## hafnium germanate (Pmn2₁)
PBEsol results
remark: without LO-TO splitting
highest phonon wavenumber at q = 0 (without LO–TO splitting): 799 cm-1

## ZnPtHfMg (F-43m), (001) biaxial strain, ε = +1.5%
r²SCAN results
remark: without LO-TO splitting
highest phonon wavenumber at q = 0 (without LO–TO splitting): 278 cm-1

## GaSn₂CuO₄ (C2/m), [001] axis strained uniaxially by +1%
r²SCAN results
remark: without LO-TO splitting
highest phonon wavenumber at q = 0 (without LO–TO splitting): 651 cm-1

## InScS₂ (R-3m)
MACE-MPA-0+D3(BJ) (machine-learned potential) results
remark: without LO-TO splitting
highest phonon wavenumber at q = 0 (without LO–TO splitting): 345 cm-1

## NiAs-type BaO (P63/mmc), +2.4% uniaxial strain along [1-100]
PET-OMat-S (machine-learned potential) results
remark: without LO-TO splitting
highest phonon wavenumber at q = 0 (without LO–TO splitting): 407 cm-1
expt.: unstrained BaO (Fm-3m): highest zone-centre phonon 146 cm⁻¹ (infrared TO mode)

## AgLiAsCl₆ (C2)
SevenNet-l3i5 (machine-learned potential) results
remark: without LO-TO splitting
highest phonon wavenumber at q = 0 (without LO–TO splitting): 361 cm-1

## niobium monoxide (Pm-3m), (110) biaxial strain, ε = +1%
HSE06 results
remark: without LO-TO splitting
highest phonon wavenumber at q = 0 (without LO–TO splitting): 502 cm-1

## BiTl₂OF₅ (I4mm), lattice parameters set to Cs₂BiOF₅ values
PBEsol results
remark: without LO-TO splitting
highest phonon wavenumber at q = 0 (without LO–TO splitting): 658 cm-1